According to r2SCAN+rVV10, AcC2 (I4/mmm) has a shear modulus of 39 GPa and a Young's modulus of 102 GPa.
At the r2SCAN level, Cu6ZnGa3 (P21/m) shows a shear modulus of 53 GPa and a Young's modulus of 140 GPa.
According to r2SCAN, intermetallic In5Pb (Cmmm) has a shear modulus of 4 GPa and a Young's modulus of 12 GPa.
At the r2SCAN level, the strontium beryllium hafnium oxide Sr23BeHf4O32 (Cmmm) shows a shear modulus of 55 GPa and a Young's modulus of 137 GPa.
At the r2SCAN level, Th2Au2In (P4/mbm) shows a shear modulus of 30 GPa and a Young's modulus of 82 GPa.
According to r2SCAN, Co21In2B6 (Fm-3m) has a shear modulus of 72 GPa and a Young's modulus of 193 GPa.
According to r2SCAN, intermetallic MnNi4 (Cmmm) has a shear modulus of 100 GPa and a Young's modulus of 256 GPa. As measured, MnNi4 (alloy, Fm-3m) has a Young's modulus of 191 GPa (nanoindentation).
At the r2SCAN+rVV10 level, intermetallic Sc3Cu (Pnma) shows a shear modulus of 37 GPa and a Young's modulus of 94 GPa.